Computed values

## monoclinic Ni3Si4 (001) (C2/m), film thickness 4.5 Å
PBEsol results
WF: 4.64 eV

## La6P5S (C2/m), (010) surface, 18.9 Å film
PBEsol results
WF: 3.05 eV

## orthorhombic Zn2Ga3Al3 (Immm)
r2SCAN results
unit-cell edge length a: 3.939 Å
b-axis length: 3.943 Å
c lattice constant: 16.51 Å
ρ: 5.449 g cm⁻³
mean nearest-neighbour (NN) spacing: 2.787 Å
minimum interatomic distance: 2.787 Å

## Na3AlAs2 (Ibam), Sn substituting for As, 1 in 16
PBEsol results
substitution energy: 1.85 eV

## face-centered cubic Ag (311), film thickness 12.2 Å
r2SCAN+rVV10 results
theoretical band-gap energy: 0.00 eV
experiment: bulk Ag (Fm-3m): band gap = 0 eV (a metal, no gap)

## monoclinic Ga2Te5 (C2/m)
LDA results
ΔH_f: -0.20 eV atom⁻¹

## tetragonal Pb2OF2 (100) (P4_2/nmc), film thickness 8.2 Å
r2SCAN results
IP: 6.60 eV

## cubic Nb3Cr (110) (Fm-3m), film thickness 6.7 Å
PBEsol results
WF: 4.66 eV

## monoclinic HfZr7N8 (C2/m), substitutional selenium impurity at the nitrogen site (site 4 of 4), 1 in every 24 substituted
PBEsol results
density of states within about 0.4 eV of the Fermi energy: 0.335 states/eV per atom

## TlTaF6 (R-3), neutral H interstitial, 32-atom cell
PBEsol results
net spin magnetization integrated over the cell: 1 μB
maximum atom-resolved spin moment: 0.370 μB

## minium (Pb3O4)
DD-r2SCANH results
theoretical largest spacing between adjacent energy levels near the Fermi level: 2.614 eV
theoretical HOMO-LUMO gap: 2.614 eV
experiment: band gap = 2.1 eV (diffuse reflectance spectroscopy)

## orthorhombic Hf3Ta4TiSi4 (Amm2)
r2SCAN results
density of states within about 0.4 eV of the Fermi energy: 0.501 states/eV per atom
G_H: 130.5 GPa
Hill-averaged Young's modulus: 316.3 GPa
mixing energy relative to TaTiSi and HfTaSi in the P4/mbm structure: 5.690 meV/atom
ν_H: 0.212
polycrystalline longitudinal elastic wave velocity v_l: 5.521 km/s